Simulation summary

TASK predicts that monoclinic gallium(III) telluride (Cc) has a theoretical excess of the least direct gap over the band gap in TASK of 0.22 eV.

DFT (r2SCAN) gives trigonal Li3AuTl2 (P3m1) a volume of 19.2 Å³ per atom.

DFT (r2SCAN) predicts that orthorhombic In2AlP3 (Imm2) has a bulk modulus of 75 GPa.

r2SCAN+rVV10 gives orthorhombic In4SnTe7 (Pmn21) a lattice thermal conductivity along a at 300 K by the Boltzmann equation in r2SCAN of 0.42 W/(m K), a lattice thermal conductivity along b at 300 K by the Boltzmann equation in r2SCAN of 0.46 W/(m K), a lattice thermal conductivity along c at 300 K by the Boltzmann equation in r2SCAN of 0.73 W/(m K), a free path beyond which half of the heat is carried at 300 K by the Boltzmann equation in r2SCAN of 16.4 nm, a mean lattice thermal conductivity with one isotope of each element at 300 K by the Boltzmann equation in r2SCAN of 0.54 W/(m K) and a share of the heat-carrying phonons' scattering that is by four-phonon collisions at 300 K by the Boltzmann equation in r2SCAN of 25.0 %.

r2SCAN+rVV10 predicts that hexagonal NaRhO2 (P63/mmc) has a shear modulus of 65 GPa and a Young's modulus of 169 GPa.

DFT (r2SCAN) gives orthorhombic Ir2HfSi (Pnma) a phonon-limited resistivity at 300 K along the best direction in r2SCAN of 69.87 μΩ cm, a ratio of the highest to the lowest resistivity by direction in r2SCAN of 1.40, a phonon-limited resistivity at 77 K by Ziman's formula in r2SCAN of 15.37 μΩ cm, a rise of the phonon-limited resistivity with temperature at 300 K of 0.354 % per K, a Drude lifetime of the electrons at 300 K in r2SCAN of 7.4 fs and a plasma energy in r2SCAN of 2.87 eV.

DFT (r2SCAN) predicts that monoclinic Ag2SbSe3 (C2/m) has an electronic permittivity by r2SCAN of 14.47.

DFT (r2SCAN) predicts that orthorhombic MgNi2O3(O2) (Cmcm) has a density of 3.61 g/cm³, an energy above competing phases of 231 meV/atom, a cohesive energy of 4.35 eV/atom and a states at Fermi level of 0.37 per eV per atom.

DFT (r2SCAN) gives trigonal ScHf2N3 (P-3m1) a density of 10.69 g/cm³, an energy above competing phases of 11 meV/atom, a cohesive energy of 7.26 eV/atom and a states at Fermi level of 0.24 per eV per atom.

DFT (r2SCAN) gives orthorhombic PtSnS (Pca21) a lattice thermal conductivity along a at 300 K by the Boltzmann equation in r2SCAN of 13.08 W/(m K), a lattice thermal conductivity along b at 300 K by the Boltzmann equation in r2SCAN of 11.39 W/(m K), a lattice thermal conductivity along c at 300 K by the Boltzmann equation in r2SCAN of 14.98 W/(m K), a free path beyond which half of the heat is carried at 300 K by the Boltzmann equation in r2SCAN of 114.5 nm, a mean lattice thermal conductivity with one isotope of each element at 300 K by the Boltzmann equation in r2SCAN of 13.68 W/(m K) and a share of the heat-carrying phonons' scattering that is by four-phonon collisions at 300 K by the Boltzmann equation in r2SCAN of 4.9 %.

HSE06+D3 gives BiSb3Te6 (R-3m) a theoretical least direct gap of 0.24 eV, a density of 7.25 g/cm³ and an energy above competing phases of 0 meV/atom. Experimentally, BiSb3Te6 (alloy, R-3m) has a band gap of 0.17 eV (FTIR absorption edge).

Ziman's formula (on r2SCAN's electron-phonon coupling, with PBEsol's spin-orbit correction) gives trigonal BaInSn (P3m1) (spin-orbit: if heavy) a rise of the phonon-limited resistivity with temperature at 300 K in r2SCAN, with any correction for spin-orbit coupling of 0.338 % per K.

r2SCAN+rVV10 predicts that ThMnAl (Imma) has a formation energy of -0.30 eV per atom.

hybrid DFT (HSE06) gives tetragonal lead bismuth niobate a volume of 13.4 Å³ per atom. In experiments on it, the volume is 13.78 Å³/atom (diffraction).

DFT (r2SCAN) predicts that rhombohedral Al6C3N2 (R-3m) (temperature: 300, grain: 20) has a lattice thermal conductivity along c at 300 K by the Boltzmann equation in r2SCAN of 22.33 W/(m K).

hybrid DFT (HSE06) predicts that trigonal KAsTeO6 (P312) has a static dielectric constant of 6.9.